Simulation summary

NaRbSeO4 in I-4 by PBEsol (remark: without LO-TO splitting) => highest zone-center phonon 843 cm⁻¹
Y2ZnTiO6 (yttrium zinc titanium oxide) in R-3, #148 by r2SCAN+D3(BJ)-ATM (remark: without LO-TO splitting) => highest zone-center phonon 737 cm⁻¹
Mg2LaZn2 in I4/mmm, -3% biaxial strain in the (110) plane by vdW-DF2 (remark: doubtful: the differences between the cells may be largely numerical noise or rounding; without LO-TO splitting) => highest zone-center phonon 312 cm⁻¹
Lu2Se3 (lutetium selenide) in C2/m, #12 by PBEsol (remark: without LO-TO splitting) => highest zone-center phonon 199 cm⁻¹
InAsS3 in C2/m, #12 by PET-OMAD-S+D3(BJ) (machine-learned potential) (remark: without LO-TO splitting) => highest zone-center phonon 338 cm⁻¹
Ga3AlN3As in Cm, #8 by MACE-MPA-0 (machine-learned potential) (remark: without LO-TO splitting) => highest zone-center phonon 524 cm⁻¹
α-As2Te3, -4.5% axial strain along [001] at fixed cross-section by SevenNet-l3i5+D3(BJ) (machine-learned potential) (remark: without LO-TO splitting) => highest zone-center phonon 190 cm⁻¹; vs experiment: unstrained As2Te3 (alpha, monoclinic, C2/m): highest zone-centre phonon 200 cm⁻¹ (powder, 300 K, Raman spectroscopy)
AlGa3P4 (aluminum gallium phosphide) in P3m1, #156 by GFN1-xTB (tight binding) (remark: without LO-TO splitting) => highest zone-center phonon 383 cm⁻¹